We ran PBEsol on Li2MgSn (space group P6_3/mmc, no. 194) and found that its mass per unit volume is 3.064 g/cm³, its mean NN distance is 2.800 angstrom, its a-axis length is 4.802 angstrom, its unit-cell parameter c is 8.516 angstrom and its average of the 11 shortest interatomic distances from the Sn site is 2.972 angstrom.

We ran PBE on Au2HgSn (space group P-6m2, no. 187) (at 2 GPa) and found that its average DOS within approximately ±0.4 eV of the Fermi level is 0.346 states/eV per atom.

When NaNbO3 (Pbcm) is measured, the smallest direct gap is 4.45 eV (295 K, spectroscopic ellipsometry). When ilmenite NaNbO3 is calculated with WC, the theoretical direct gap Eg,dir is 4.043 eV.

We ran Tersoff (force field) on Ge2Si (space group I-4m2, no. 119) (+1% (001) biaxial strain) and found that its atomic volume is 22.0 Å³ per atom.

When PtNiSi2 (space group Pmn2_1, no. 31) (-1.2% uniaxial deformation along [100]) is calculated with PET-OMat-S (machine-learned potential), the atomic volume is 13.8 Å³ per atom.

When Sr2RuO2S2 (space group I4/mmm, no. 139) (+0.75% (110) biaxial strain) is calculated with PBEsol, the atomic volume is 17.2 Å³ per atom.

As measured, MoSe2 (P63/mmc) has a smallest direct gap of 1.54 eV (spectroscopic ellipsometry). We ran GW (G₀W₀@PBEsol) on 3R-MoSe2 (space group R3m) and found that its theoretical direct gap Eg,dir is 1.981 eV.

We ran PBE+D3(BJ) on W4SeS7 (space group Cm, no. 8) (-2% (100) biaxial strain) and found that its atomic volume is 17.1 Å³ per atom.

When antipolar orthorhombic ZrO2 is calculated with PBEsol, the E − E_fluorite is -38.76 meV/atom.

When Zn5Se2Te3 (space group I-4m2) is calculated with Stillinger-Weber (force field), the bulk modulus is 70 GPa.

When HgZnTe2 (space group R-3m, no. 166) is calculated with PBEsol, the enthalpy of formation is -0.10 eV atom⁻¹.

We ran HSE06 on Y3Sc4InN8 (space group Pmmm, no. 47) and found that its theoretical Eg is 1.24 eV.